Calculated properties

HSEsol predicts that BiAgSe$_2$ [No. 113] has a theoretical min. direct gap of 0.968 eV.
LAK predicts that Sc$_2$SiO$_5$ [No. 62] has a theoretical min. direct gap of 4.995 eV.
HSE06 predicts that Cd$_2$PtO$_4$ [No. 65] (remark: doubtful) has a theoretical min. direct gap of 1.722 eV.
HSE06 gives BeMg$_3$Se$_2$Te$_2$ [No. 25] a theoretical min. direct gap of 2.878 eV.
In experiments on unstrained BiNbO4 (P-1), the band gap is 3.36 eV (powder, diffuse reflectance). r²SCAN gives BiNbO$_4$ [No. 2] ((010) in-plane biaxial strain of +0.5%) a theoretical min. direct gap of 3.079 eV.
HSE06+D3(BJ) predicts that C$_6$H$_{15}$N$_3$O$_7$ [No. 4] (under an applied pressure of 2 GPa) has a theoretical min. direct gap of 5.461 eV.
HSE06 predicts that CaO$_2$ [No. 141] (remark: doubtful) has a theoretical min. direct gap of 1.260 eV.
r²SCAN gives Mg$_2$Pb$_5$S$_5$Se$_2$ [No. 8] (-3% axial strain along [010] at fixed cross-section) a theoretical min. direct gap of 0.994 eV.
As measured, ScCuS2 (P3m1) has a smallest direct gap of 2.3 eV (optical absorption). LDA predicts that ScCuS$_2$ [No. 166] has a theoretical min. direct gap of 1.750 eV.
evGW@r2SCAN gives BaGe$_3$O$_4$ [No. 190] ((10-10) in-plane biaxial strain of +2.4%) a theoretical min. direct gap of 3.857 eV.
B1WC predicts that Bi$_2$Sb$_2$STe$_5$ [No. 10] ((001) in-plane biaxial strain of +1%) has a theoretical min. direct gap of 0.557 eV.
r2SCAN+D3(BJ) gives AlBiO3 [C2/m] (-2% biaxial strain in the (001) plane) a theoretical min. direct gap of 3.127 eV.
HSE06 gives BaCuPO$_4$ [No. 82] (remark: doubtful: it relaxed to a cell whose proportions differ from the given one's by over 8%) a theoretical min. direct gap of 3.256 eV.
HSE06+D3 predicts that C$_{16}$H$_{12}$N$_8$Se$_2$ [No. 2] (under an applied pressure of 4.5 GPa) has a theoretical min. direct gap of 2.671 eV.
HISS gives C$_{22}$H$_{19}$NOSe [No. 1] (under an applied pressure of 2 GPa) a theoretical min. direct gap of 3.429 eV.
r²SCAN predicts that ordered Li$_3$As$_{0.5}$P$_{0.5}$ [No. 187] has a theoretical min. direct gap of 2.554 eV.
revPBE0 gives CsPbBr3 [Cmcm] (+2% uniaxial strain along [100]) a theoretical min. direct gap of 4.459 eV.
r2SCAN+rVV10 gives SnGeSeTe [R3m] (+3% uniaxial strain along [0001], other dimensions held) a theoretical min. direct gap of 0.522 eV.
HSE06 predicts that Cd$_5$Pb$_3$S$_7$Te [No. 8] has a theoretical min. direct gap of 2.612 eV and a median optical excitation energy of 5.662 eV.
GW (G₀W₀@HSE06) gives Pb$_2$HfTiO$_6$ [No. 225] a theoretical min. direct gap of 3.396 eV.
HSE06 gives ordered ZnSe$_{0.125}$Te$_{0.875}$ [No. 25] (+3.6% shear, axes [100] and [001]) a theoretical min. direct gap of 1.882 eV and a median optical excitation energy of 5.426 eV.
LDA predicts that AuCl3 [P21/c] (+4.5% shear strain between [001] and [010]) has a theoretical min. direct gap of 1.151 eV.
PBEsol predicts that WTeO$_6$ [No. 65] has a theoretical min. direct gap of 1.167 eV.
HSE06 gives Ga$_2$TaSbO$_8$ [No. 65] (under an applied pressure of 6 GPa) a theoretical min. direct gap of 3.629 eV.